Simulation summary

BaHg (space group R-3m) by DFT-LDA -> volume 32.8 A^3/atom
Ge₂RuW (space group Fm-3m) by DFT (PBEsol) -> volume 14.3 A^3/atom
sphalerite (zinc sulphide) by Stillinger-Weber (force field) -> volume 19.7 A^3/atom [experimental value: volume 19.09 Å³/atom (diffraction)]
lonsdaleite germanium by DFT (PBEsol) -> volume 22.8 A^3/atom [experimental value: Ge (Fd-3m): volume 22.64 Å³/atom (298 K, diffraction)]
fcc calcium (space group Fm-3m) by DFT (PBEsol) -> volume 40.6 A^3/atom [experimental value: volume 43.34 Å³/atom (diffraction)]
B1 scandium arsenide by DFT (PBEsol) -> volume 19.8 A^3/atom [experimental value: volume 20.39 Å³/atom (diffraction)]
Al₃CoCu (space group P3m1) by DFT (PBE) -> volume 14.3 A^3/atom
chalcopyrite lithium gallium telluride, at 1 GPa by DFT (PBEsol) -> volume 28.4 A^3/atom